Calculated properties

## Fe2CoNi [P2/m]
SCAN results
density of states within about 0.2 eV of the Fermi level: 0.712 states/eV per atom
mean Fermi velocity: 3.648 10⁵ m/s
spin polarisation near the Fermi level: -63.35 %
largest spin moment on one atom: 2.757 μB

## ordered NaAlSi0.5Ge0.5 [P4mm]
PBE results
density of states within about 0.2 eV of the Fermi level: 0.157 states/eV per atom

## W2Mo [Cmme], +3.6% biaxial (001) strain at constant perpendicular cell length
LDA results
density of states within about 0.2 eV of the Fermi level: 0.530 states/eV per atom
energy relative to the unstrained cell: 81.49 meV/atom
mean in-plane stress, positive in tension: 22.00 GPa

## Al3PNSb [P3m1]
PBE results
density of states within about 0.2 eV of the Fermi level: 0.289 states/eV per atom
shear modulus (Hill average): 23.58 GPa
Young's modulus (Hill average): 63.62 GPa
elastic constant C11: 88.18 GPa
elastic constant C12: 46.46 GPa
elastic constant C13: 57.67 GPa

## MnP-type FeP [Pnma], +2% biaxial strain in the (001) plane
PBEsol results
remark: not the ground state
density of states within about 0.2 eV of the Fermi level: 0.511 states/eV per atom
spin polarisation near the Fermi level: -50.37 %
largest spin moment on one atom: 0.421 μB
energy relative to the unstrained cell: 11.17 meV/atom
mean in-plane stress, positive in tension: 7.785 GPa
lab value: unstrained FeP (MnP-type orthorhombic, helimagnetic, Pnma): ordered moment = 0.46 μB (for Fe, neutron diffraction)

## LiPbN [P42/mmc]
PBE results
density of states within about 0.2 eV of the Fermi level: 0.241 states/eV per atom
shear modulus (Hill average): 11.46 GPa
Young's modulus (Hill average): 32.30 GPa
elastic constant C11: 100.6 GPa
elastic constant C12: 28.83 GPa
elastic constant C13: 42.59 GPa

## CuSnO2 [P4mm]
PBE+D3(BJ) results
remark: doubtful
density of states within about 0.2 eV of the Fermi level: 0.382 states/eV per atom

## Hf3Nb2C5 [R-3m], under 10 GPa
optB88-vdW results
density of states within about 0.2 eV of the Fermi level: 0.288 states/eV per atom